DFT results

* ZrPdGe (No. 187): r2SCAN meta-GGA crystal density 8.684 g/cc, mean nearest-neighbour (NN) spacing 2.661 angstrom, unit-cell parameter a 4.345 angstrom, unit cell dimension c 3.161 angstrom, shortest interatomic distance involving Pd 2.509 angstrom
* Au2Ag3 (No. 139): r2SCAN meta-GGA crystal density 13.71 g/cc, mean nearest-neighbour (NN) spacing 2.904 angstrom, unit-cell parameter a 2.908 angstrom, unit cell dimension c 20.56 angstrom, shortest interatomic distance involving Au 2.908 angstrom
* MoAu3 (No. 59): GGA-PBEsol crystal density 17.24 g/cc, mean nearest-neighbour (NN) spacing 2.776 angstrom, unit-cell parameter a 4.649 angstrom, b-axis length 5.929 angstrom, unit cell dimension c 4.799 angstrom, Au-site bond length averaged over the 12 nearest neighbours 2.864 angstrom
* Cs2Cu2SnTe4 (C222): HSE06 hybrid DFT crystal density 5.409 g/cc, mean nearest-neighbour (NN) spacing 2.960 angstrom, unit-cell parameter a 6.080 angstrom, b-axis length 15.82 angstrom, unit cell dimension c 6.523 angstrom, Sn-site bond length averaged over the 4 nearest neighbours 2.769 angstrom
* BaAuF5 (No. 2): GGA-PBEsol crystal density 5.215 g/cc, mean nearest-neighbour (NN) spacing 2.075 angstrom, unit-cell parameter a 4.883 angstrom, b-axis length 4.902 angstrom, unit cell dimension c 6.305 angstrom, Ba-site bond length averaged over the 6 nearest neighbours 2.645 angstrom
* tin ditelluride (No. 186): r2SCAN+rVV10 crystal density 6.496 g/cc, mean nearest-neighbour (NN) spacing 2.969 angstrom, unit-cell parameter a 4.159 angstrom, unit cell dimension c 12.76 angstrom, Sn-site bond length averaged over the 6 nearest neighbours 2.971 angstrom
* V2MoSe8 (Cmm2): r2SCAN meta-GGA crystal density 4.014 g/cc, mean nearest-neighbour (NN) spacing 2.277 angstrom, unit-cell parameter a 4.614 angstrom, b-axis length 23.59 angstrom, unit cell dimension c 6.306 angstrom, mean radius of the first coordination shell around the selenium site 2.409 angstrom
* B5P2AsSb2 (No. 1), 67% unlike-species pairs, P1 ordering: HSE06 hybrid DFT crystal density 5.076 g/cc, mean nearest-neighbour (NN) spacing 2.030 angstrom
* Cr3NiP4 (No. 9): GGA-PBEsol crystal density 5.944 g/cc, mean nearest-neighbour (NN) spacing 2.268 angstrom, unit-cell parameter a 6.122 angstrom, b-axis length 10.47 angstrom, unit cell dimension c 6.641 angstrom, conventional-cell β 117.3 deg
* Ti2Ni7 (No. 12): r2SCAN meta-GGA crystal density 8.039 g/cc, mean nearest-neighbour (NN) spacing 2.364 angstrom, unit-cell parameter a 4.484 angstrom, b-axis length 7.995 angstrom, unit cell dimension c 6.097 angstrom, conventional-cell β 106.8 deg
* SrAg2Sn3 (No. 191): r2SCAN meta-GGA crystal density 6.930 g/cc, mean nearest-neighbour (NN) spacing 3.048 angstrom, unit-cell parameter a 6.304 angstrom, unit cell dimension c 4.591 angstrom, Sn-site bond length averaged over the 8 nearest neighbours 3.041 angstrom
* Cs2LaInI6 (No. 123): r2SCAN meta-GGA crystal density 3.914 g/cc, mean nearest-neighbour (NN) spacing 3.344 angstrom, unit-cell parameter a 6.436 angstrom, unit cell dimension c 13.12 angstrom, La-site bond length averaged over the 6 nearest neighbours 3.179 angstrom
* MnCu2 (No. 62): GGA-PBEsol crystal density 8.557 g/cc, mean nearest-neighbour (NN) spacing 2.489 angstrom, unit-cell parameter a 5.132 angstrom, b-axis length 3.556 angstrom, unit cell dimension c 7.742 angstrom, Cu-site bond length averaged over the 12 nearest neighbours 2.557 angstrom
* VCoGe (No. 107): GGA-PBEsol crystal density 8.373 g/cc, mean nearest-neighbour (NN) spacing 2.453 angstrom, unit-cell parameter a 2.731 angstrom, unit cell dimension c 9.708 angstrom, V-site bond length averaged over the 14 nearest neighbours 2.703 angstrom
* BaCaSnO4 (Cmc21): HSE06 hybrid DFT crystal density 5.663 g/cc, mean nearest-neighbour (NN) spacing 2.161 angstrom, unit-cell parameter a 5.780 angstrom, b-axis length 12.59 angstrom, unit cell dimension c 5.806 angstrom, Ca-site bond length averaged over the 8 nearest neighbours 2.710 angstrom
* BaMgSbH (No. 129): HSE06 hybrid DFT crystal density 4.605 g/cc, mean nearest-neighbour (NN) spacing 2.782 angstrom, unit-cell parameter a 4.645 angstrom, unit cell dimension c 9.506 angstrom, Sb-site bond length averaged over the 4 nearest neighbours 2.889 angstrom
* Ba2LaCoO6 (No. 225), +1% (001) biaxial strain: r2SCAN meta-GGA crystal density 6.356 g/cc, mean nearest-neighbour (NN) spacing 2.133 angstrom, shortest La nearest-neighbour distance 2.307 angstrom, distance from La to its farthest first-shell neighbor 2.347 angstrom, strain component in the direction normal to (001) -0.535 %
* sulvanite-type NbCu3Te4: GGA-PBEsol crystal density 6.546 g/cc, mean nearest-neighbour (NN) spacing 2.590 angstrom, unit-cell parameter a 5.862 angstrom, Cu-site bond length averaged over the 6 nearest neighbours 2.697 angstrom [expt.: a = 5.923 Å (powder)]
* Ta2Co3NiSi4 (No. 115): GGA-PBEsol crystal density 9.460 g/cc, mean nearest-neighbour (NN) spacing 2.318 angstrom, unit-cell parameter a 3.574 angstrom, unit cell dimension c 9.753 angstrom, Ta-site bond length averaged over the 16 nearest neighbours 2.898 angstrom
* IrSe2 (Pa-3): r2SCAN meta-GGA crystal density 10.49 g/cc, mean nearest-neighbour (NN) spacing 2.499 angstrom, unit-cell parameter a 6.051 angstrom, Se-site bond length averaged over the 3 nearest neighbours 2.499 angstrom
* LiNaBi2Te4 (No. 65): r2SCAN meta-GGA crystal density 6.454 g/cc, mean nearest-neighbour (NN) spacing 3.051 angstrom
* Mn4PtPd2Ni3 (No. 99): GGA-PBEsol crystal density 10.33 g/cc, mean nearest-neighbour (NN) spacing 2.514 angstrom, unit-cell parameter a 2.851 angstrom, unit cell dimension c 15.90 angstrom, Mn-site bond length averaged over the 12 nearest neighbours 2.644 angstrom
* Cu2Ge2PBi3 (C2): r2SCAN meta-GGA crystal density 7.398 g/cc, mean nearest-neighbour (NN) spacing 2.419 angstrom, unit-cell parameter a 12.26 angstrom, b-axis length 6.352 angstrom, unit cell dimension c 5.675 angstrom, conventional-cell β 109.1 deg
* CuMoO4 (P2/c): r2SCAN meta-GGA crystal density 5.729 g/cc, mean nearest-neighbour (NN) spacing 1.846 angstrom, unit-cell parameter a 4.628 angstrom, b-axis length 5.804 angstrom, unit cell dimension c 4.826 angstrom, conventional-cell β 91.87 deg